{"formula": "tetragonal TaWRu3Co3 intermetallic", "sg": "P4mm, #99", "case": "-0.75% biaxial strain parallel to (001)", "xc": "r2SCAN", "unit-cell edge length a [angstrom]": 3.714, "unit-cell edge length c [angstrom]": 7.487, "crystal density [g/cm³]": 13.59, "mean nearest-neighbor separation [angstrom]": 2.582, "shortest W–X distance (X in the first shell) [angstrom]": 2.601, "maximum first-shell W–neighbour separation r_max [angstrom]": 2.691}
{"formula": "monoclinic HfZr4TiN6 (hafnium zirconium titanium nitride)", "sg": "Cm, #8", "case": "-3.6% biaxial strain parallel to (100)", "xc": "PBE", "unit-cell edge length a [angstrom]": 12.49, "lattice parameter b [angstrom]": 3.040, "unit-cell edge length c [angstrom]": 7.423, "crystal density [g/cm³]": 8.325, "mean nearest-neighbor separation [angstrom]": 2.175, "shortest Zr–X distance (X in the first shell) [angstrom]": 2.181}
{"formula": "monoclinic Nb2AsP", "sg": "Cm, #8", "case": "uniaxially strained by -0.8% along [100]", "xc": "PBE", "unit-cell edge length a [angstrom]": 11.97, "lattice parameter b [angstrom]": 3.421, "unit-cell edge length c [angstrom]": 10.23, "crystal density [g/cm³]": 7.225, "mean nearest-neighbor separation [angstrom]": 2.557, "shortest Nb–X distance (X in the first shell) [angstrom]": 2.523}
{"formula": "orthorhombic HfNiGe2 (hafnium nickel germanide)", "sg": "Pmc2_1, #26", "xc": "PBE", "unit-cell edge length a [angstrom]": 3.128, "lattice parameter b [angstrom]": 6.739, "unit-cell edge length c [angstrom]": 6.286, "crystal density [g/cm³]": 9.585, "mean nearest-neighbor separation [angstrom]": 2.508, "shortest Ni–X distance (X in the first shell) [angstrom]": 2.410}
{"formula": "AlBNAs", "sg": "P-6m2", "case": "-0.5% biaxial strain in the (0001) plane", "xc": "PBE+D3(BJ)", "unit-cell edge length a [angstrom]": 3.240, "unit-cell edge length c [angstrom]": 6.625, "crystal density [g/cm³]": 3.493, "mean nearest-neighbor separation [angstrom]": 1.871, "shortest Al–X distance (X in the first shell) [angstrom]": 1.871, "maximum first-shell Al–neighbour separation r_max [angstrom]": 1.871}
{"formula": "Cu2SnS3", "sg": "Cc", "case": "-2% biaxial strain in the (001) plane", "xc": "PBEsol", "unit-cell edge length a [angstrom]": 6.473, "lattice parameter b [angstrom]": 11.21, "unit-cell edge length c [angstrom]": 6.715, "crystal density [g/cm³]": 4.931, "mean nearest-neighbor separation [angstrom]": 2.282, "shortest Cu–X distance (X in the first shell) [angstrom]": 2.252, "measured": "Cu2SnS3 (Cc): a = 6.65, b = 11.53, c = 6.66 Å (powder, on the paper's own axes); unstrained Cu2SnS3 (monoclinic, Cc): density 4.708 g/cm³ (single crystal, X-ray density)"}
{"formula": "triclinic Sn2SiGeSe8", "sg": "P-1, #2", "case": "pressurized to 2 GPa", "xc": "PBEsol", "unit-cell edge length a [angstrom]": 6.315, "lattice parameter b [angstrom]": 6.353, "unit-cell edge length c [angstrom]": 7.042, "crystal density [g/cm³]": 5.727, "mean nearest-neighbor separation [angstrom]": 2.514, "shortest Se–X distance (X in the first shell) [angstrom]": 2.359}
{"formula": "tetragonal bismuth oxyselenide", "sg": "I4/mmm, #139", "xc": "PBEsol", "unit-cell edge length a [angstrom]": 3.877, "unit-cell edge length c [angstrom]": 12.15, "crystal density [g/cm³]": 9.616, "mean nearest-neighbor separation [angstrom]": 2.506, "shortest Se–X distance (X in the first shell) [angstrom]": 3.263, "maximum first-shell Se–neighbour separation r_max [angstrom]": 3.877, "measured": "a = 3.88, c = 12.16 Å (tetragonal layered)"}
{"formula": "HgCdSe2", "sg": "P3m1", "case": "at 1 GPa", "xc": "PBE", "unit-cell edge length a [angstrom]": 4.373, "unit-cell edge length c [angstrom]": 7.143, "crystal density [g/cm³]": 6.610, "mean nearest-neighbor separation [angstrom]": 2.672}
{"formula": "orthorhombic Nb3WO8 (niobium tungsten oxide)", "sg": "Cmmm, #65", "case": "-1% biaxial strain parallel to (010)", "xc": "r2SCAN", "unit-cell edge length a [angstrom]": 6.917, "lattice parameter b [angstrom]": 7.044, "unit-cell edge length c [angstrom]": 5.641, "crystal density [g/cm³]": 7.136, "mean nearest-neighbor separation [angstrom]": 1.990, "shortest Nb–X distance (X in the first shell) [angstrom]": 1.990}
{"formula": "Ru2GeSi", "sg": "P4/mmm", "xc": "r2SCAN", "unit-cell edge length a [angstrom]": 2.959, "unit-cell edge length c [angstrom]": 5.953, "crystal density [g/cm³]": 9.648, "mean nearest-neighbor separation [angstrom]": 2.553, "shortest Ru–X distance (X in the first shell) [angstrom]": 2.537, "maximum first-shell Ru–neighbour separation r_max [angstrom]": 3.082}
{"formula": "orthorhombic Au4In3Sn intermetallic", "sg": "Pmm2, #25", "case": "+3% biaxial strain parallel to (010)", "xc": "PBE", "unit-cell edge length a [angstrom]": 3.951, "lattice parameter b [angstrom]": 4.125, "unit-cell edge length c [angstrom]": 10.97, "crystal density [g/cm³]": 11.62, "mean nearest-neighbor separation [angstrom]": 2.868, "shortest Sn–X distance (X in the first shell) [angstrom]": 2.849}
{"formula": "hexagonal Zn2SSe", "sg": "P6_3mc, #186", "xc": "PBE", "unit-cell edge length a [angstrom]": 3.950, "unit-cell edge length c [angstrom]": 12.95, "crystal density [g/cm³]": 4.591, "mean nearest-neighbor separation [angstrom]": 2.388}
{"formula": "HfMgZn4", "sg": "Pmma", "case": "-0.75% biaxial strain in the (001) plane", "xc": "PBE", "unit-cell edge length a [angstrom]": 5.219, "lattice parameter b [angstrom]": 5.147, "unit-cell edge length c [angstrom]": 7.334, "crystal density [g/cm³]": 7.828, "mean nearest-neighbor separation [angstrom]": 2.704, "shortest Hf–X distance (X in the first shell) [angstrom]": 2.974}
{"formula": "tetragonal TiNbCo4Al2 intermetallic", "sg": "P-4m2, #115", "case": "-1% biaxial strain parallel to (001)", "xc": "PBE", "unit-cell edge length a [angstrom]": 3.529, "unit-cell edge length c [angstrom]": 8.195, "crystal density [g/cm³]": 7.005, "mean nearest-neighbor separation [angstrom]": 2.495, "shortest Co–X distance (X in the first shell) [angstrom]": 2.495, "maximum first-shell Co–neighbour separation r_max [angstrom]": 2.740}
{"formula": "rhombohedral ZrSn3S8 (zirconium tin sulfide)", "sg": "R-3m, #166", "case": "-0.75% biaxial strain parallel to (0001)", "xc": "PBE", "unit-cell edge length a [angstrom]": 7.414, "unit-cell edge length c [angstrom]": 18.31, "crystal density [g/cm³]": 4.023, "mean nearest-neighbor separation [angstrom]": 2.595, "shortest S–X distance (X in the first shell) [angstrom]": 2.588, "maximum first-shell S–neighbour separation r_max [angstrom]": 2.602}